First-principles data

Measurements on NiAs2O6 (P-31m) find an ordered moment of 2.11 μB (for Ni, neutron powder diffraction). According to HSE06 hybrid DFT, NiAs2O6 (P4_2/mnm) has a maximum local moment m_max of 1.70 μB, a saturation magnetic polarisation Js of 0.00 T and an energetic preference for ferromagnetism over the lowest-lying alternative ordering of -7.4 meV per magnetic atom.
According to DD-r2SCANH with spin-orbit coupling, gallium arsenate (GaAsO4) (P-42_1m) has a theoretical band gap of 3.72 eV.